{"compound": "CsTcO₄", "space_group": "Pnma", "method": "r2SCAN+rVV10", "ΔH_f [eV per atom]": -1.88}
{"compound": "LiTlBa₂Te₃", "space_group": "Cmce", "method": "r2SCAN+rVV10", "calculated energy gap [eV]": 1.22}
{"compound": "La2FeAlO6", "space_group": "R-3", "method": "r2SCAN+U", "net spin moment [Bohr magnetons per atom]": 0.00}
{"compound": "ordered GeTe₀.₇₅S₀.₂₅", "space_group": "P2/c", "method": "r2SCAN+rVV10", "net spin moment [Bohr magnetons per atom]": 0.00}
{"compound": "Tl₂WO₄", "space_group": "C2/m", "system": "(2 0 1) surface", "method": "r2SCAN+rVV10", "surface energy γ [J/m^2]": 0.33}
{"compound": "Ba₃HgNb₂O₉", "space_group": "P-3m1", "system": "(10-12) surface", "method": "r2SCAN", "surface energy γ [J/m^2]": 0.78}
{"compound": "SrB₄O₇", "space_group": "C2", "measured": "SrB4O7 (orthorhombic Pmn21): optical gap 10.33 eV (optical absorption edge)", "method": "HSE06", "calculated energy gap [eV]": 9.12}
{"compound": "CsLi₂Zn₁₀Al₃", "space_group": "P-62m", "method": "r2SCAN+rVV10", "ΔH_f [eV per atom]": -0.05}